Simulation summary

alpha-Ti [P63/mmc], +2.4% biaxial strain in the (10-10) plane | AM05 | volume per atom: 17 Å³ per atom; vs measured: unstrained Ti (P63/mmc): volume 17.66 Å³/atom (diffraction)
ZnInAlS4 [I-4, #82] | PET-OMat-S (machine-learned potential) | lowest q = 0 optical phonon frequency ν_opt (minus sign if imaginary): 86.38 cm⁻¹
Sr3SSe2 [P-3m1, #164], ε_[1-100] = +0.5%, uniaxial | PET-MAD-S 1.6 (machine-learned potential) (remark: without LO-TO splitting) | highest phonon wavenumber at q = 0 (without LO–TO splitting): 243 cm⁻¹
ordered Mg0.4Zn0.6S0.4Se0.6 [R3m, #160] | DFT (r2SCAN) (remark: without LO-TO splitting) | highest phonon wavenumber at q = 0 (without LO–TO splitting): 381 cm⁻¹
MgZrZn [P4/nmm] | BEEF-vdW | volume per atom: 20 Å³ per atom
Mn2RuAl3 [P4/mmm, #123] | DFT (r2SCAN) | near-Fermi-level density of states (DOS, window half-width ≈ 0.2 eV): 0.393 states/eV per atom | degree of spin polarisation around EF: -21.22 % | maximum site-projected spin moment: 3.197 Bohr magnetons
Ba2ZnWO6 [Fm-3m], +1.2% biaxial strain in the (110) plane | hybrid DFT (HSE06) | lowest q = 0 optical phonon frequency ν_opt (minus sign if imaginary): 104.3 cm⁻¹
strontium hafnate (SrHfO3) [Cmcm, #63], biaxially strained by -2% in the (001) plane | DFT (r2SCAN) | volume per atom: 13 Å³ per atom